Computed values

[DFT (PBE)] ZnSnO3 (space group C2/m, monoclinic), at 6 GPa: calculated band gap = 0.82 eV; vs expt.: ZnSnO3 (phase not stated): band gap = 3.5 eV (1e+20 carriers per cm³)
[DFT (PBE)] K2VNbS6 (space group P4/m, tetragonal), at 6 GPa: volume = 20.0 Å³/atom
[PBE+U] AgCoSi2O6 (space group C2/c, monoclinic): lattice constant a = 10.08 Å, lattice constant b = 9.202 Å, lattice constant c = 5.403 Å, β of the conventional cell = 110.5 °
[r2SCAN+D3(BJ)] AgGaSSe (space group R3m, rhombohedral): energy of formation = -0.15 eV/atom
[PBE0@PBE] SnGe2N4 (space group Imma, orthorhombic): calculated band gap = 2.24 eV
[DFT (PBE)] fcc Co: density of states at the Fermi level = 1.132 states/eV per atom, mean Fermi velocity = 3.908 10⁵ m/s, spin polarisation near the Fermi level = -74.81 %, largest spin moment on one atom = 1.655 μB, shear modulus (Hill average) = 103.8 GPa, Young's modulus (Hill average) = 268.3 GPa; vs expt.: Young's modulus = 199.7 GPa (β (fcc), 298 K); Co (cubic close-packed (fcc), nanocrystalline, Fm-3m): ordered moment = 1.8 μB (film, 21.6 nm, for Co, 300 K, SQUID magnetometry); Co (ε, hexagonal, P63/mmc): shear modulus = 76 GPa
[rigid-ion Morse (force field)] Ca2SnZrO6 (space group Fm-3m): lowest optical phonon at the zone centre (negative if imaginary) = -209.6 cm⁻¹
[rev-vdW-DF2] 2H-WSe2 (space group P63/mmc), +1% biaxial strain in the (0001) plane: energy relative to the unstrained cell = 2.855 meV/atom, mean in-plane stress, positive in tension = 2.134 GPa